{"formula": "CeRuPO", "sg": "P4/nmm, No. 129", "xc": "PBE", "net spin moment [μB/atom]": 0.3, "lab value": "saturation moment per atom = 0.3 μB (tetragonal ZrCuSiAs type, single crystal, in a saturating field, in the basal plane, magnetization)"}
{"formula": "FeCu", "sg": "P4/mmm, No. 123", "case": "(110) surface plane, film thickness 7.0 Å", "xc": "RPBE", "net spin moment [μB/atom]": 1.4}
{"formula": "MoRu2IrO8", "sg": "Pm, No. 6", "xc": "MS2", "net spin moment [μB/atom]": 0.1}
{"formula": "vanadium dioxide(R)", "case": "(001) surface plane, film thickness 4.2 Å", "xc": "LDA", "net spin moment [μB/atom]": 0.1}
{"formula": "vanadium diselenide", "sg": "P-3m1, No. 164", "case": "2D sheet, layer number N = 1", "xc": "r2SCAN", "net spin moment [μB/atom]": 0.3}
{"formula": "Fe2Ni", "case": "(10-10) film, about 10 Å thick ({211} on the underlying cubic axes), with Al for the outermost Fe", "xc": "LDA", "net spin moment [μB/atom]": 1.1}
{"formula": "manganese(II) sulfide", "case": "film with its surfaces parallel to the (001) planes, approximately 12 Å thick, with Cd on the outermost Mn sites", "xc": "RPBE", "net spin moment [μB/atom]": 1.3}
{"formula": "MnCo3", "sg": "R-3m, No. 166", "xc": "PBE", "net spin moment [μB/atom]": 2.0, "lab value": "Co0.75Mn0.25 (alloy, Fm-3m): saturation moment per atom = 0.5 μB (magnetisation)"}
{"formula": "CoFe", "case": "film with its surfaces parallel to the (110) planes, approximately 8 Å thick, with Pt on the outermost Fe sites", "xc": "WC", "net spin moment [μB/atom]": 1.7}
{"formula": "CoPd", "sg": "P-6m2", "xc": "r2SCAN", "net spin moment [μB/atom]": 1.2, "lab value": "CoPd (phase not stated): saturation moment per atom = 1.16 μB"}
{"formula": "CoNi3Al4", "sg": "Im-3m, No. 229", "xc": "PBE", "net spin moment [μB/atom]": 0.1}
{"formula": "Co2Cu3", "sg": "Immm, No. 71", "case": "(001) surface plane, film thickness 18.9 Å", "xc": "LDA", "net spin moment [μB/atom]": 0.6}
{"formula": "MnFe2Ni3", "sg": "P2/m, No. 10", "case": "(001) surface plane, film thickness 12.2 Å", "xc": "WC", "net spin moment [μB/atom]": 1.6}
{"formula": "L10 FeNi", "xc": "LDA", "net spin moment [μB/atom]": 1.5, "lab value": "Fe0.5Ni0.5 (alloy, Fm-3m): saturation moment per atom = 1.69 μB (experimental value quoted from Swartzendruber et al.)"}
{"formula": "ordered EuSe0.5S0.5", "sg": "P4/mmm, No. 123", "xc": "PBE", "net spin moment [μB/atom]": 3.5}
{"formula": "alpha-Sr2VO4", "sg": "I4/mmm", "case": "(001) surface, 6.3 Å film", "xc": "r²SCAN+rVV10", "net spin moment [μB/atom]": 0.1}
{"formula": "face-centered cubic nickel", "case": "(111) surface plane, film thickness 9.9 Å", "xc": "PBEsol", "net spin moment [μB/atom]": 0.7}
{"formula": "Sr2CoMnO5", "sg": "P4/mmm, No. 123", "xc": "HSE06", "net spin moment [μB/atom]": 0.7}
{"formula": "CoPtPdNi", "sg": "P4mm", "case": "(110) surface, 5.6 Å film", "xc": "PBEsol", "net spin moment [μB/atom]": 0.9}
{"formula": "CaMn5S6", "sg": "C2/m", "case": "(100) surface, 16.6 Å film", "xc": "PBE", "remark": "not the ground state", "net spin moment [μB/atom]": 2.0}
{"formula": "tricobalt boride", "sg": "Pnma, No. 62", "case": "(100) surface plane, film thickness 7.6 Å", "xc": "LDA", "net spin moment [μB/atom]": 0.8}
{"formula": "NaCrSSe", "sg": "R3m", "case": "(11-20) surface, 3.7 Å film", "xc": "PBE", "net spin moment [μB/atom]": 0.8}
{"formula": "Mo2Co2Ni", "sg": "I4/mmm", "case": "(110) surface, 7.4 Å film", "xc": "PBEsol", "net spin moment [μB/atom]": 0.5}
{"formula": "bcc Fe", "sg": "Im-3m", "case": "(111) surface, 12.1 Å film", "xc": "PBE", "net spin moment [μB/atom]": 2.3}
{"formula": "ruthenium", "case": "film with its surfaces parallel to the (0001) planes, approximately 8 Å thick, with Co on the outermost Ru sites", "xc": "vdW-DF-cx", "net spin moment [μB/atom]": 0.8}
{"formula": "NiCr2Te4", "sg": "C2/m, No. 12", "case": "(001) surface plane, film thickness 11.9 Å", "xc": "r2SCAN", "net spin moment [μB/atom]": 1.0}
{"formula": "Fe3Si", "sg": "Fm-3m", "case": "(110) surface, 3.9 Å film", "xc": "BLYP", "net spin moment [μB/atom]": 1.6}
{"formula": "spinel copper thiochromite", "xc": "LDA", "net spin moment [μB/atom]": 0.7, "lab value": "saturation moment per atom = 0.71 μB (spinel)"}
{"formula": "PtNi3", "case": "film with its surfaces parallel to the (111) planes, approximately 8 Å thick, with Fe on the outermost Pt sites", "xc": "PBEsol", "net spin moment [μB/atom]": 0.9}
{"formula": "Rh", "case": "(111) film, about 11 Å thick, with Ni for the outermost Rh", "xc": "PBEsol", "net spin moment [μB/atom]": 0.3}
{"formula": "K2NiF4-type Sr2CrO4", "case": "(001) surface plane, film thickness 12.5 Å", "xc": "PBEsol", "net spin moment [μB/atom]": 0.3}
{"formula": "L12 Ni3Fe", "sg": "Pm-3m, No. 221", "case": "(111) surface plane, film thickness 4.1 Å", "xc": "PBEsol", "net spin moment [μB/atom]": 1.2}